* CuSbTe (space group Pnma): hybrid DFT (HSE06) volume per atom 28.8 Å3/atom
* hexagonal K3Bi (space group P63/mmc): DFT (r2SCAN) volume per atom 45.2 Å3/atom [measured: volume 45.17 Å³/atom (diffraction)]
* Ga4Ni3Sr3 (space group R3m, No. 160): PET-OMat-S (machine-learned potential) volume per atom 21.9 Å3/atom
* Au2Ag3Zn6 (space group C2/m): SevenNet-l3i5 (machine-learned potential) volume per atom 17.3 Å3/atom
* Ga4Rh2IrLa2Mg (space group I2_12_12_1, No. 24): DFT (r2SCAN) volume per atom 19.6 Å3/atom
* Pb2GeO4 (space group Fddd, No. 70): SevenNet-0 (machine-learned potential) volume per atom 17.0 Å3/atom
* SnAg5 (space group R32, No. 155): PET-MAD-S 1.6 (machine-learned potential) volume per atom 18.3 Å3/atom
* RhPt2Ni2Al5 (space group P4/mmm): DFT (r2SCAN) volume per atom 13.1 Å3/atom
* TiVNi2Si3Ge (space group C2/m): MACE-MPA-0 (machine-learned potential) (remark: doubtful: it relaxed to a cell whose proportions differ from the given one's by over 8%) volume per atom 12.6 Å3/atom
* CdO (space group P6_3/m, No. 176): PET-OMat-S (machine-learned potential) volume per atom 20.6 Å3/atom [measured: CdO (Fm-3m): volume 12.95 Å³/atom (diffraction)]
* orthorhombic BeSiN2 (space group Pna21): hybrid DFT (HSE06) volume per atom 8.3 Å3/atom [measured: volume 8.36 Å³/atom (diffraction)]
* ZnPtSr (space group P4/nmm, No. 129): r2SCAN+SOC volume per atom 22.8 Å3/atom